Computed values

Y2CoWO6 (R-3, #148)
functional: HSEsol
total magnetic moment per atom: 0.30 Bohr magnetons per atom

Sc4IrAg2Zn (R-3m, #166), under 4 GPa
functional: r2SCAN meta-GGA
volumetric strain: -3.543 %

LaZrNO2 (Imma, #74)
functional: r2SCAN meta-GGA
enthalpy of formation: -3.06 eV/atom

Cd2MgWO6 (P21/c)
functional: SevenNet-l3i5 (machine-learned potential)
compression modulus: 134 GPa

CoZr4N5 (I4/m, #87), AFM, alternating (001) planes
functional: HISS
remark: doubtful: it includes the strain energy of another functional's geometry
energy relative to the ferromagnetically initialized state: 39.41 meV per Co atom

LiZrRhSn (F-43m, #216)
functional: M06-SX
remark: doubtful
harmonic average of the effective mass of holes over crystal directions: 0.586 mₑ

ordered Mg0.25Zn0.75Se0.25Te0.75 (R3m, #160)
functional: HSE06 hybrid DFT
calculated minimum direct band gap: 2.380 eV

scandium(III) selenide (Sc2Se3) (Pnma, #62)
functional: rev-vdW-DF2
Voigt–Reuss–Hill shear modulus: 39.76 GPa
E_VRH: 101.9 GPa
median photon energy hν for optical transitions: 3.127 eV
Poisson's ratio from the Hill-averaged bulk and shear moduli: 0.281
isotropic aggregate V_P: 5.018 km/s

Ba2Ir3O8 (C2/m, #12)
functional: r2SCAN meta-GGA
shortest Ir nearest-neighbour distance: 1.996 Å
longest center-to-vertex distance in the Ir coordination polyhedron: 2.100 Å

UCu2P2O10 (C2/m, #12), +3% isotropic strain within the (010) plane
functional: HSE06 hybrid DFT
calculated minimum direct band gap: 3.793 eV
largest local magnetic moment (spin contribution): 0.788 Bohr magnetons

BaGdO6I (P312)
functional: r2SCAN meta-GGA
largest local magnetic moment (spin contribution): 6.745 Bohr magnetons

CdSbSe2I (C2/m, #12)
functional: SevenNet-0 (machine-learned potential)
compression modulus: 13 GPa

Sn3Ge2Pb7 (P3m1)
functional: r2SCAN meta-GGA
density of electronic states g(E) within roughly 0.4 eV on either side of the Fermi level: 0.218 states/eV per atom

silver hexachlororhenate (Ag2ReCl6) (Fm-3m, #225)
functional: WC
absorption edge at α = 10 μm⁻¹: 2.106 eV
reflectivity at 589 nm: 26.20 %
n at 589 nm: 3.017
optical constant k at λ = 589 nm: 0.465
n at 193 nm: 1.899
optical constant k at λ = 193 nm: 0.996

WRu3CoSi5 (P4mm, #99)
functional: PET-OMat-S (machine-learned potential)
enthalpy of formation: -0.41 eV/atom

VMnFeGa (F-43m, #216), uniaxial [111] strain of +3.6%
functional: MS-B86bl
remark: doubtful
density of electronic states g(E) within roughly 0.2 eV on either side of the Fermi level: 0.589 states/eV per atom
mean carrier speed at the Fermi energy: 1.941 10⁵ m/s
spin polarization ratio near the Fermi energy: -93.24 %
largest local magnetic moment (spin contribution): 1.331 Bohr magnetons

MgTi2B6 (P6/mmm)
functional: HLE17
density of electronic states g(E) within roughly 0.2 eV on either side of the Fermi level: 0.221 states/eV per atom

BaSrHfS4 (Cmmm, #65)
functional: HSE06 hybrid DFT
a: 6.966 Å
b lattice parameter: 15.41 Å
c-axis length: 6.967 Å
D_calc: 4.724 g/cc
mean nearest-neighbour distance: 2.632 Å
shortest S nearest-neighbour distance: 2.460 Å

Ca2LuRuO6 (C2/m, #12)
functional: PBEsol+DMFT
largest persistent d-electron local moment in the paramagnet: 2.385 Bohr magnetons
instantaneous d-shell moment (maximum over sites): 2.692 Bohr magnetons

tetragonal yttrium niobate, +2% isotropic strain within the (001) plane
functional: HSE06 hybrid DFT
calculated E_g: 5.38 eV
measured: unstrained YNbO4 (monoclinic fergusonite, C2/c): band gap 4.56 eV (powder, 300 K, diffuse reflectance)

Sb2PTe3 (Cm, #8), uniaxial [001] strain of +0.5%
functional: SevenNet-0+D3(BJ) (machine-learned potential)
remark: doubtful: the cells may differ in a second way, such as a distortion that only some of them made, so their differences needn't come from the stated change
atomic volume: 28.7 Å^3/atom

RhTeCl (C2/m, #12), [001], [010] shear strain component = +3.6%
functional: HSE06+D3
remark: doubtful: the k-points may have missed a band edge, or a crossing of bands
calculated E_g: 1.71 eV
measured: unstrained RhTeCl (C2/m): band gap 0.7 eV (295 K, transmission EELS excitation onset)

A-type gadolinium oxide, +1.6% isotropic strain within the (11-20) plane
functional: DFT (PBEsol)
lattice strain perpendicular to the (11-20) planes: -1.546 %

Sn3HfSSe7 (Cm, #8), uniaxial [010] strain of -0.5%
functional: rVV10
E_strain: 0.189 meV atom⁻¹
longitudinal stress in uniaxial tension (+) or compression (−): -0.459 GPa